Calculated properties

Task: estimate the DFT-r2SCAN result for WTi3O8 [Cmmm].
Answer: largest spin moment on one atom 0.731 μB

Q: What does PBE+U give for K2GdIn7 intermetallic [Cmcm, no. 63]?
A: The largest spin moment on one atom is 6.990 μB.

Task: estimate the DFT-r2SCAN result for potassium magnesium cobalt fluoride (K4MgCo3F12) [C2, no. 5].
Answer: largest spin moment on one atom 2.760 μB

Task: estimate the PBE+U result for cesium lithium chromium fluoride (Cs2LiCr3F12) [R-3m, no. 166].
Answer: largest spin moment on one atom 2.900 μB

Q: What does PBE+U give for cadmium cobalt vanadium oxide (CdCoVO4) [Pmmn, no. 59]?
A: The largest spin moment on one atom is 2.670 μB.

Q: What does DFT-PBEsol give for brannerite-type manganese metavanadate?
A: The largest spin moment on one atom is 3.674 μB.

Q: What does MS2 give for double perovskite ReZnBa2O6?
A: The largest spin moment on one atom is 0.753 μB.

Task: estimate the DFT-HSE06 result for indium manganese oxide (InMnO3) [P63/mmc, no. 194] (-0.8% biaxial strain in the (0001) plane) (remark: not the ground state).
Answer: largest spin moment on one atom 3.326 μB
Measurements on InMnO3 (P63cm) find an ordered moment of 3.25 μB (for Mn, at 1.5 K, by neutron diffraction, on a powder).

Q: What does DFT-PBEsol give for Ru3Co intermetallic [P-6m2, no. 187]?
A: The largest spin moment on one atom is 0.000 μB.

Task: estimate the DFT-r2SCAN result for barium manganese bismuth oxide (Ba5Mn2BiO10) [I4/mmm, no. 139].
Answer: largest spin moment on one atom 3.420 μB

Q: What does DFT-r2SCAN give for MnS2 (manganese disulfide) [Pa-3, no. 205] (spins ferromagnetic)?
A: The largest spin moment on one atom is 1.164 μB.
Experimentally, MnS2 (pyrite, Pa-3) has an ordered moment of 5 μB (for Mn).

Task: estimate the BLYP result for monoclinic nickel(II) tungstate.
Answer: largest spin moment on one atom 1.554 μB
In experiments on NiWO4 (P2/c), the ordered moment is 2.25 μB (for Ni, by neutron diffraction, on a single crystal).

Task: estimate the DFT (LDA) result for lead cobalt zinc sulfide (Pb2CoZnS4) [P4/mmm, no. 123] (remark: doubtful).
Answer: largest spin moment on one atom 1.337 μB

Q: What does DFT-r2SCAN give for KNaNiF4 [Fmm2] (-1.5% biaxial strain in the (001) plane)?
A: The largest spin moment on one atom is 1.695 μB, the energy relative to the unstrained cell is 3.290 meV/atom and the mean in-plane stress, positive in tension is -2.259 GPa.

Task: estimate the DFT-PBEsol result for Ni3SeO6 [R3, no. 146] (remark: not the ground state).
Answer: largest spin moment on one atom 1.540 μB

Task: estimate the DFT-r2SCAN result for magnesium iron titanium oxide (MgFeTi2O6) [P1, no. 1].
Answer: largest spin moment on one atom 3.630 μB

Task: estimate the PBE+U result for GdRhAg intermetallic [Pnma, no. 62].
Answer: largest spin moment on one atom 6.920 μB

Q: What does DFT-r2SCAN give for siderite (ferrous carbonate) [R-3c, no. 167] (spins alternating (10-10) planes)?
A: The largest spin moment on one atom is 3.433 μB.
Experiment gives FeCO3 (calcite type, R-3c) an ordered moment of 5 μB (for Fe, neutron diffraction).

Q: What does PBE+U give for Sr3CoAlO6 [R-3c]?
A: The largest spin moment on one atom is 0.000 μB.

Task: estimate the DFT-HSE06 result for magnetite (ferroferric oxide) [Fd-3m, no. 227].
Answer: largest spin moment on one atom 4.004 μB
In the lab, it shows an ordered moment of 3.7 μB (powder, for Fe, 298 K, B (octahedral) site, room temperature uncertain).

Task: estimate the DFT-PBE result for H4MnO2Cl2 [C2/m] (remark: not the ground state).
Answer: largest spin moment on one atom 4.832 μB

Task: estimate the WC result for cesium iron gallium sulfide (Cs2FeGaS4) [C2, no. 5] (+1.5% biaxial strain in the (001) plane).
Answer: largest spin moment on one atom 3.521 μB

Q: What does DFT-PBE give for sodium bismuth ruthenium oxide (NaBiRu2O6) [P4mm, no. 99] (remark: doubtful)?
A: The largest spin moment on one atom is 0.162 μB.

Task: estimate the DFT-HSE06 result for NdGdV2O6 [P4/mmm].
Answer: largest spin moment on one atom 6.991 μB

Task: estimate the DFT-PBE result for yttrium osmium iron carbide (Y3Os4Fe4C6) [Fmmm, no. 69].
Answer: largest spin moment on one atom 0.000 μB

Q: What does PBEsol+U give for a sheet of CuCl2 (-3% uniaxial strain in its plane, at right angles to a shortest lattice vector) (remark: doubtful: it relaxed to a cell whose proportions differ from the given one's by over 8%)?
A: The largest spin moment on one atom is 0.562 μB, the energy relative to the unstrained cell is 1.708 meV/atom and the uniaxial stress, positive in tension is -0.465 N/m.

Task: estimate the PBE+U result for NaCrNbO5 [C2/c].
Answer: largest spin moment on one atom 1.950 μB

Task: estimate the DFT-r2SCAN result for CsFeMo2O8 [P-3m1].
Answer: largest spin moment on one atom 4.150 μB

Task: estimate the DFT-r2SCAN result for MnCs2As2O7 [Cc, no. 9].
Answer: largest spin moment on one atom 4.530 μB

Task: estimate the PBE+U result for magnesium chromium niobium oxide (MgCr2Nb2O9) [Cmc21, no. 36].
Answer: largest spin moment on one atom 2.960 μB

Task: estimate the DFT-PBE result for molybdenum chromium arsenide (Mo2CrAs) [I222, no. 23].
Answer: largest spin moment on one atom 1.480 μB

Task: estimate the DFT (LDA) result for MnZnTe2 [Cm].
Answer: largest spin moment on one atom 4.575 μB